Computed values

| Crystal | Symmetry | System | experiment | Method | Remark | Result |
|---|---|---|---|---|---|---|
| Fe2RuRhPt2 | P4mm | 1 + 1 superlattice | - | DFT (PBEsol) | not the ground state | density of states within about 0.4 eV of the Fermi energy 1.167 states/eV per atom; near-E_F spin polarization 7.27 %; largest local magnetic moment (spin contribution) 2.646 μB; MAE per atom (> 0 for easy axis) 0.139 meV atom⁻¹; K_MCA (> 0 for an easy axis) 1.693 MJ/m³; atomic orbital magnetic moment (most magnetic element) 0.054 μB |
| C4Cu2KRb | P4/mmm | 2/2 SL | - | PET-MAD-S 1.6+D3(BJ) (machine-learned potential) | - | mean atomic volume 23.3 Å3/atom |
| beta-HgS | F-43m | - | volume = 25.05 Å³/atom (diffraction) | SG4 | - | mean atomic volume 25.5 Å3/atom |
| CoIn4Rh | Pmmm | 1/1 SL | - | hybrid DFT (HSE06) | - | density of states within about 0.4 eV of the Fermi energy 0.399 states/eV per atom |
| Pd5Pt5Ru2 | Pmma | 2/2 SL | - | DFT (r2SCAN) | - | crystallographic density D_x 15.91 g/cc; ⟨d_NN⟩ 2.725 Å; a 11.78 Å; length of lattice vector b 3.889 Å; unit-cell edge length c 7.792 Å; avg. distance from Pt to its 12 NNs 2.764 Å |
| MoPd2Pt2W | Pmm2 | 2/2 SL | - | MACE-MPA-0 (machine-learned potential) | - | mean atomic volume 15.3 Å3/atom |
| FePt2W | P4/mmm | - | - | hybrid DFT (HSE06) | - | theoretical energy band gap 0.00 eV |
| GeNi2SiZr | I4mm | 1/1 SL | - | PBEsol+DMFT | - | largest screened d-shell local moment in the paramagnetic phase 0.065 μB; largest equal-time local magnetic moment of any d shell 0.968 μB; effective mass enhancement 1.160 |
| Ti6GeSb | Amm2 | 1 + 1 superlattice | - | OFR2 | - | density of states within about 0.4 eV of the Fermi energy 0.984 states/eV per atom |
| B1 yttrium nitride | - | - | - | DFT (PBEsol) | - | longitudinal wave speed c_L in a polycrystal 7.573 km s⁻¹; polycrystalline shear wave velocity 4.641 km s⁻¹; Debye temperature from elastic constants 628.4 K |
| Fe2IrRhTi4 | P4/nmm | 2/2 SL | - | PBEsol+DMFT | - | largest screened d-shell local moment in the paramagnetic phase 0.840 μB; largest equal-time local magnetic moment of any d shell 1.853 μB; effective mass enhancement 1.696 |
| magnesium sesquicarbide | C2/m | - | - | HSEsol | - | median optical transition energy 5.075 eV |
| Ta3Sb | Pm-3n | - | - | hybrid DFT (HSE06) | doubtful: it includes the strain energy of another functional's geometry | formation enthalpy -0.24 eV per atom |
| AgAl | P-6m2 | 1/1 SL | - | GW (G0W0 from PBEsol) | - | theoretical energy band gap 0.00 eV |
| TiSeHBr | R3m | - | - | TM | doubtful: it includes the strain energy of another functional's geometry | formation enthalpy -1.05 eV per atom |
| MoPd3 | I4/mmm | - | - | DFT (PBEsol) | - | density of states within about 0.4 eV of the Fermi energy 0.772 states/eV per atom |
| Co2ZrGe2 | I4/mmm | - | - | MACE-MPA-0 (machine-learned potential) | - | mean atomic volume 14.7 Å3/atom |
| TaPdPtNi | P4/nmm | 1 + 1 superlattice | - | EAM (force field) | doubtful: it relaxed to a cell whose proportions differ from the given one's by over 8% | mean atomic volume 14.6 Å3/atom |
| Ca2Mg4S3Se3 | P2/m | 1/1 SL | - | SCAN | - | direction-averaged hole mass m_h (harmonic mean) 0.484 mₑ |
| NbTi3 | Pmmn | - | - | DFT (PBEsol) | - | density of states within about 0.4 eV of the Fermi energy 1.344 states/eV per atom |
| Hg2InLiS2Se2 | C2 | 1/1 SL | - | rSCAN | - | direction-averaged hole mass m_h (harmonic mean) 0.298 mₑ |
| CaCoAuSi2 | I-4m2 | - | - | hybrid DFT (HSE06) | - | magnetization M 0.39 μB/atom |
| L12 Pd3Ti | - | - | - | DFT (PBEsol) | - | theoretical energy band gap 0.00 eV |
| FeMn2Ni | Cmmm | - | - | DFT (r2SCAN) | - | magnetization M 2.15 μB/atom |
| BPd2 | Pnnm | - | - | mBEEF | - | density of states within about 0.4 eV of the Fermi energy 0.254 states/eV per atom |
| ordered MgSe0.5S0.5 | Pca21 | 2/2 SL | - | DFT (r2SCAN) | doubtful | direction-averaged hole mass m_h (harmonic mean) 0.765 mₑ |
| Ag2PdSr | Cmcm | - | - | DFT (r2SCAN) | - | density of states within about 0.4 eV of the Fermi energy 0.326 states/eV per atom |
| C2InMnMo3Sn | P3m1 | 1/1 SL | - | DFT (PBEsol) | - | magnetization M 0.14 μB/atom |
| rutile tungsten dioxide | P42/mnm | - | - | SCAN | - | density of states within about 0.4 eV of the Fermi energy 0.291 states/eV per atom |
| AsSSc2 | R-3m | - | - | PET-OMat-S (machine-learned potential) | - | formation enthalpy -1.64 eV per atom |
| NbGeO4 | P-421m | 2 + 2 superlattice | - | DFT (PBEsol) | - | density of states within about 0.4 eV of the Fermi energy 0.286 states/eV per atom |
| Al2InPSb2 | Imm2 | - | - | mTASK | - | direction-averaged hole mass m_h (harmonic mean) 0.234 mₑ |